Computed values

According to OFR2, Fe$_2$Rh$_5$Pt (I4/mmm, tetragonal) (+3% biaxial strain in the (001) plane) has a magnetic moment per atom of 1.00 μB per atom.
At the r²SCAN level, LiCa2CuO4 (P4/mmm) shows an orientationally averaged effective hole mass (harmonic average) of 0.937 m0.
At the GAM level, BaSnCl4 (P4/mmm) shows a cell volume per atom of 31.7 Å^3/atom.
According to HSEsol, NiAs-type VS (at 10 GPa) has a density of electronic states g(E) within roughly 0.2 eV on either side of the Fermi level of 0.530 states/eV per atom and a Fermi velocity averaged over the Fermi surface of 5.345 10⁵ m/s.
At the rev-vdW-DF2 level, UNi$_5$Si$_3$ (P4/mmm, tetragonal) (remark: doubtful: it includes the strain energy of another functional's geometry) shows a formation energy per atom of -0.46 eV per atom.
According to GLLB-SC, C$_4$Br$_4$S$_3$ (P$\bar{1}$, triclinic) (at 2 GPa) (remark: doubtful) has an orientationally averaged effective hole mass (harmonic average) of 2.890 m0.
According to r²SCAN, Nb$_3$CoNi$_2$Si$_3$ (P3m1, trigonal) (-0.5% biaxial strain in the (0001) plane) has a relative change in the (0001) interplanar spacing of 0.493 %.
At the r²SCAN level, CrPd$_3$ (I4/mmm, tetragonal) (at 2.5 GPa) shows a relative change in volume ΔV/V$_0$ of -1.462 %.
In experiments on BaSF (C2/m), the volume is 22.68 Å³/atom (293 K, diffraction). At the WC level, BaSF (C2/m, monoclinic) shows a cell volume per atom of 22.1 Å^3/atom.
At the PBEsol level, Fe$_2$Co$_3$Mn$_4$ (C2/m, monoclinic) (on the lattice of Fe2Co3Pt4) shows a ⟨d$_{NN}$⟩ of 2.470 Å and a Mn-site bond length averaged over the 12 nearest neighbours of 2.655 Å.
According to r²SCAN, CoAuPd$_4$Sn$_6$ (P$\bar{3}$m1, trigonal) has a cell volume per atom of 20.0 Å^3/atom.
According to SG4, LaAg5Se4 (C2/m) (-1.6% biaxial strain in the (100) plane) has a ΔE vs. the undeformed cell of 2.065 meV per atom and an average in-plane normal stress (+ tensile, − compressive) of -0.959 GPa.
At the SevenNet-l3i5 (machine-learned potential) level, Cu$_2$HgSiSeS$_2$Te (Cm, monoclinic) (+1% uniaxial strain along [001]) shows a cell volume per atom of 22.9 Å^3/atom.
According to r²SCAN+D3(BJ), TaMoWReSe8 (Pmm2) has a formation energy per atom of -0.63 eV per atom.
At the r²SCAN level, Cd$_3$Zn$_3$S$_2$Se$_4$ (P3m1, trigonal) (remark: without LO-TO splitting) shows a highest Γ-point phonon frequency of 322 cm-1.
As measured, NbN (Fm-3m) has a volume of 10.57 Å³/atom (diffraction). According to r²SCAN-L, epsilon-NbN (P6$_3$/mmc, hexagonal) has a cell volume per atom of 10.9 Å^3/atom.
At the SCAN+rVV10 level, CsSiS3 (P-1) (remark: doubtful) shows an orientationally averaged effective hole mass (harmonic average) of 1.517 m0.
At the PBEsol level, ZrNbO$_4$ (Pmmm, orthorhombic) (on the lattice of ZrTiO4) shows a density of electronic states g(E) within roughly 0.4 eV on either side of the Fermi level of 0.443 states/eV per atom.
According to HSE06, MoPt (Pmma, orthorhombic) (-1% uniaxial strain along [100]) has a theoretical VBM–CBM gap of 0.00 eV.
At the PBEsol level, BaLa$_2$Fe (R$\bar{3}$m, rhombohedral) shows a Debye characteristic temperature from elastic data of 122.3 K.
According to r²SCAN+rVV10, W2N3I3 (Pm) has a formation energy per atom of -0.23 eV per atom.
According to HSE12, Ta$_3$SBr$_7$ (Cm, monoclinic) (-3% uniaxial strain along [010]) has a photon energy at which the absorption coefficient reaches 10 μm⁻¹ of 1.972 eV, a spectral reflectance at 589 nm of 25.25 %, a n at 589 nm of 2.726, an extinction coefficient κ (λ = 589 nm) of 0.839, a n at 193 nm of 2.288 and an extinction coefficient κ (λ = 193 nm) of 0.792.
At the PBEsol level, NbPt3 (Pm-3m) (+1.5% uniaxial strain along [001]) shows a density of electronic states g(E) within roughly 0.2 eV on either side of the Fermi level of 1.344 states/eV per atom, a Fermi velocity averaged over the Fermi surface of 2.532 10⁵ m/s, a ΔE vs. the undeformed cell of 2.265 meV per atom and a uniaxial stress (tension positive) of 3.305 GPa.
At the revTPSS level, Rb$_2$NiBrCl$_2$I (Amm2, orthorhombic) (on the lattice of Rb2PdBrCl2I) shows a theoretical E$_g$^dir of 0.661 eV.